Computed values

compound & symmetry & system & method & remark & result & observed \\
\hline
C$_{10}$H$_{6}$O$_{6}$ & C2/c & P = 3 GPa & PET-OMAD-S+D3(BJ) (machine-learned potential) & - & lowest optical phonon at the zone centre (negative if imaginary) 64.28 cm⁻¹ & - \\
lead zinc sulfide (Pb$_{3}$ZnS$_{4}$) & Pmn2$_{1}$ & - & DFT-PBEsol & - & hole mass (harmonic mean over directions) 0.486 m_e & - \\
ordered SnS$_{0.5}$Se$_{1.5}$ & C2/m & ordering with C2/m symmetry, 46% of pairs unlike & r2SCAN+D3(BJ) & - & density 4.361 g/cm³; mean distance to the nearest neighbour 2.489 Å; lattice constant a 11.11 Å; lattice constant b 6.598 Å; lattice constant c 11.23 Å; β of the conventional cell 110.5 ° & - \\
bismuth telluride (Bi$_{2}$Te$_{3}$) & P-3m1 & (0001)-plane biaxial strain: +1% & PBEsol+D3(BJ) & - & calculated smallest direct gap 0.519 eV & unstrained Bi2Te3 (R-3m): smallest direct gap = 0.18 eV \\
molybdenum ruthenium iridium oxide (MoRuIrO$_{6}$) & P3m1 & - & DFT-r2SCAN & - & volume 10 Å³/atom & - \\
CaPb2Br6 & R-3m & - & r2SCAN0 & - & calculated smallest direct gap 4.457 eV & - \\
Na2SO4 & Cmcm & - & MACE-MPA-0 (machine-learned potential) & - & volume 13 Å³/atom & volume = 12.57 Å³/atom (diffraction) \\
Ge$_{2}$BiIn$_{3}$Te$_{8}$ & Pm & - & DFT (LDA) & doubtful: it includes the strain energy of another functional's geometry & energy of formation -0.2 eV/atom & - \\